First-principles data

[PBE] Mn4Na3O8 (space group C2/m, #12): volume = 11 Å³/atom
[PBE] KHf2O3N (space group Cmcm): volume = 14 Å³/atom
[r2SCAN] Sn2ZnMgK4 (space group C2/m, #12): volume = 37 Å³/atom
[r2SCAN] LaTh2PS4 (space group Pmc21): volume = 25 Å³/atom
[r2SCAN] BiSrSb (space group P2_1/m, #11): volume = 34 Å³/atom
[PBE] AlZrSc4Si4 (space group Amm2, #38): volume = 19 Å³/atom
[r2SCAN+rVV10] Ra2AlSeBr5 (space group Cc): volume = 35 Å³/atom
[r2SCAN+rVV10] K3AgAu2Bi2 (space group C2/m): volume = 30 Å³/atom
[r2SCAN] BeOs2V4Si (space group P1, #1): volume = 13 Å³/atom
[r2SCAN] Ag2Cs2F5 (space group P4/mmm, #123): volume = 20 Å³/atom
[r2SCAN] PbZn3Li4 (space group I-42d, #122): volume = 16 Å³/atom
[r2SCAN] Fe3GeN (space group P-4m2, #115): volume = 11 Å³/atom
[r2SCAN] PtUGe (space group Pnma, #62): volume = 20 Å³/atom [observed: PtUGe (Imm2): volume = 19.49 Å³/atom (diffraction)]
[PBE] EuVN2 (space group R-3m): volume = 12 Å³/atom
[r2SCAN] Li3Pd4Sn11 (space group Amm2): volume = 21 Å³/atom
[r2SCAN+rVV10] AuLaBaTe3 (space group Cmcm, #63): volume = 34 Å³/atom
[r2SCANh] Sr6N3H2Br (space group P-3m1): volume = 21 Å³/atom
[PBE] WCu2O4 (space group Fd-3m, #227): volume = 81 Å³/atom [observed: WCu2O4 (P1): volume = 12.58 Å³/atom (diffraction)]
[r2SCAN+rVV10] ZnLiI3 (space group C222_1, #20): volume = 35 Å³/atom
[PBE] TaSr3NaAs4 (space group R3m, #160): volume = 30 Å³/atom
[r2SCAN] AuBiS2 (space group R-3m, #166): volume = 22 Å³/atom
[r2SCAN+U] ThMgI5Br (space group P1, #1), treated as non-magnetic: volume = 48 Å³/atom
[r2SCAN] WO3 (space group I4/mcm, #140): volume = 13 Å³/atom [observed: WO3 (P21/c): volume = 13.24 Å³/atom (diffraction)]
[r2SCAN+rVV10] (ClO2F)(ClF3) (space group P1): volume = 16 Å³/atom